Simulation summary

BaSrCuS3 (barium strontium copper sulfide) in Cmcm, orthorhombic / r²SCAN+rVV10 (remark: has imaginary modes; without LO-TO splitting) / highest optical phonon frequency at Γ 274 1/cm
InGa7O12 (indium gallium oxide) in P-1, triclinic / r2SCAN (remark: without LO-TO splitting) / highest optical phonon frequency at Γ 760 1/cm
BaLuFe4O7 (barium lutetium iron oxide) in P2_1, monoclinic / r²SCAN+U (remark: without LO-TO splitting) / highest optical phonon frequency at Γ 640 1/cm
orthorhombic perovskite NaMgH3 / r2SCAN (remark: without LO-TO splitting) / highest optical phonon frequency at Γ 1491 1/cm
BiCuTeO6 in P2/c, monoclinic / r2SCAN (remark: has imaginary modes; without LO-TO splitting) / highest optical phonon frequency at Γ 704 1/cm
CdZnO2 in Cmc21 / r2SCAN (remark: without LO-TO splitting) / highest optical phonon frequency at Γ 543 1/cm
YNiSi3 (yttrium nickel silicide) in Cmmm, orthorhombic / r2SCAN (remark: without LO-TO splitting) / highest optical phonon frequency at Γ 483 1/cm
C8H11NO7 in P-1 / r²SCAN+rVV10 (remark: without LO-TO splitting) / highest optical phonon frequency at Γ 3761 1/cm
WC-type TaN / r2SCAN (remark: without LO-TO splitting) / highest optical phonon frequency at Γ 548 1/cm
Bi2ZnO4 (bismuth zinc oxide) in C2/m, monoclinic / r²SCAN+rVV10 (remark: without LO-TO splitting) / highest optical phonon frequency at Γ 521 1/cm
(NH4)2Cu(PO3F)2·2H2O in C2/m, monoclinic / r²SCAN+rVV10 (remark: has imaginary modes; without LO-TO splitting) / highest optical phonon frequency at Γ 3573 1/cm
CsUO3F in P2_1/m, monoclinic / r2SCAN (remark: without LO-TO splitting) / highest optical phonon frequency at Γ 810 1/cm
Sc3N2 (scandium nitride) in P-3m1, trigonal / r2SCAN (remark: without LO-TO splitting) / highest optical phonon frequency at Γ 541 1/cm
Rb2MnO3 (rubidium manganese oxide) in Cmcm, orthorhombic / r²SCAN+U (remark: without LO-TO splitting) / highest optical phonon frequency at Γ 701 1/cm
Li2Pt(OH)6 in P-3, trigonal / r²SCAN+rVV10 (remark: without LO-TO splitting) / highest optical phonon frequency at Γ 3549 1/cm
BPS4 in I222, orthorhombic / r²SCAN+rVV10 (remark: without LO-TO splitting) / highest optical phonon frequency at Γ 732 1/cm
Ca3CoMnO6 (calcium cobalt manganese oxide) in C2/c, monoclinic / r²SCAN+U (remark: has imaginary modes; without LO-TO splitting) / highest optical phonon frequency at Γ 669 1/cm
CuAu2PS4 in P1, triclinic / r2SCAN (remark: without LO-TO splitting) / highest optical phonon frequency at Γ 501 1/cm
SrPtAs (strontium platinum arsenide) in P6_3/mmc, hexagonal / r2SCAN (remark: without LO-TO splitting) / highest optical phonon frequency at Γ 209 1/cm
SrSnO3 (strontium tin oxide) in R-3, rhombohedral / r2SCAN (remark: without LO-TO splitting) / highest optical phonon frequency at Γ 618 1/cm
AgSc(CO3)2 in C2/c / r2SCAN (remark: without LO-TO splitting) / highest optical phonon frequency at Γ 1567 1/cm
LaNbO4 in Cmc21 / r2SCAN (remark: without LO-TO splitting) / highest optical phonon frequency at Γ 804 1/cm; vs experiment: LaNbO4 (monoclinic fergusonite, C2/c): highest zone-centre phonon = 803.4 cm⁻¹ (powder, 300 K, Raman spectroscopy)
Ca3BN3 in P4/mmm, tetragonal / r2SCAN (remark: without LO-TO splitting) / highest optical phonon frequency at Γ 1723 1/cm
Ca2NbMoO6 (calcium niobium molybdenum oxide) in P2_1/c, monoclinic / r²SCAN+U (remark: without LO-TO splitting) / highest optical phonon frequency at Γ 774 1/cm
sarcopside-type Co3(PO4)2 in P2_1/c, monoclinic / r²SCAN+U (remark: without LO-TO splitting) / highest optical phonon frequency at Γ 1138 1/cm
CaZnCoF6 (calcium zinc cobalt fluoride) in P-31c, trigonal / r²SCAN+U (remark: without LO-TO splitting) / highest optical phonon frequency at Γ 487 1/cm
InVF6 (indium vanadium fluoride) in Fm-3m, cubic / r²SCAN+U (remark: has imaginary modes; without LO-TO splitting) / highest optical phonon frequency at Γ 666 1/cm
SrZnO2 (strontium zinc oxide) in Pnma, orthorhombic / r2SCAN (remark: without LO-TO splitting) / highest optical phonon frequency at Γ 651 1/cm
SrPtO3 in P63mc / r2SCAN (remark: has imaginary modes; without LO-TO splitting) / highest optical phonon frequency at Γ 647 1/cm
KNbH2Cl8 in P-1, triclinic / r²SCAN+rVV10 (remark: without LO-TO splitting) / highest optical phonon frequency at Γ 2635 1/cm
Fe2Cr(PO4)3 in R-3c / r²SCAN+U (remark: without LO-TO splitting) / highest optical phonon frequency at Γ 1211 1/cm
LiTaO3 (lithium tantalum oxide) in Cmcm, orthorhombic / r2SCAN (remark: has imaginary modes; without LO-TO splitting) / highest optical phonon frequency at Γ 940 1/cm